DFT results

With r²SCAN, we obtain for oxygen incorporated on the nitrogen sublattice (ON) (site 3 of 4) in Ta4Nb3N7 in #187 (3.57% O doping) a theoretical gap between filled and empty levels of 0.000 eV.
With HSE06, we obtain for HfMoSn2Se8 in C2/m a net moment of 0.16 μB/atom.
Calculations on La3Pd2Sn4 in C2/m with r²SCAN yield an energy of formation of -0.91 eV/atom.
With HSE06, we obtain for UVC2 in Pnma a density of states within about 0.4 eV of the Fermi level of 0.532 states/eV per atom.
Calculations on Y3Mn2Ge7 in #10 with PBEsol yield a density of states within about 0.4 eV of the Fermi level of 0.582 states/eV per atom.
Calculations on MgY4In3 in I4/mmm with N12 yield a density of states within about 0.2 eV of the Fermi level of 0.659 states/eV per atom.
Calculations on TiFeAs in #189 with PET-OMat-S (machine-learned potential) yield a volume of 13.6 Å³/atom.
Calculations on the (100) surface plane of Co7Cu in #44 (d_slab = 4.9 Å) with LDA yield a density of states within about 0.2 eV of the Fermi level of 1.367 states/eV per atom, a spin polarisation near the Fermi level of -74.42 % and a largest spin moment on one atom of 1.868 μB.
With r2SCAN+SOC, we obtain for cadmium incorporated on the mercury sublattice (CdHg) (site 3 of 4) in Mg2Hg4Se3Te3 in #1 (substituted fraction x = 1/12) (remark: doubtful: it includes the strain energy of another functional's geometry) a substitution energy of -0.81 eV.
Calculations on the (11-20) surface plane of ordered Mg0.4Zn0.6S0.2Se0.8 in #160 (d_slab = 8.0 Å) with r²SCAN yield an ionization energy of 6.18 eV.
Calculations on phosphorus incorporated on the tellurium sublattice (PTe) in LaBiTe in #129 (substituted fraction x = 1/8) with HSE06 (remark: doubtful: it includes the strain energy of another functional's geometry) yield a substitution energy of 2.08 eV.
Calculations on a (10-10) thin film of Na3Ba3AsSb2 (film thickness ~7 Å, plane indexed on the ordered lattice) with PBEsol+D3 yield an ionization energy of 2.33 eV.
With r2SCAN+D3(BJ), we obtain for the (10-11) surface plane of SrAs2O6 in #193 (d_slab = 5.9 Å) an electron affinity of 3.56 eV.
With PBEsol, we obtain for erbium incorporated on the vanadium sublattice (Er(V)) (12-fold site) in V3B2 in #127 (substituted fraction x = 1/18) a substitution energy of 4.22 eV.
With r2SCAN+D3(BJ), we obtain for BaIrO3 in P63mc a volume of 14.5 Å³/atom. In the lab, BaIrO3 (Pm-3m) shows a volume of 13.79 Å³/atom (diffraction).
With HSE12s, we obtain for the (11-20) surface plane of MgCuP in #186 (d_slab = 9.9 Å) (remark: doubtful: the cells may differ in a second way, such as a distortion that only some of them made, so their differences needn't come from the stated change) a theoretical band gap of 1.29 eV.